DFT results

Compound & Space group & Theory & Theoretical E$_{g}$ [eV] & observed \\
\hline
strontium monotelluride & #194 & HSE06 hybrid DFT & 2.63 & SrTe (Fm-3m): smallest direct gap 3.6 eV (optical spectroscopy) \\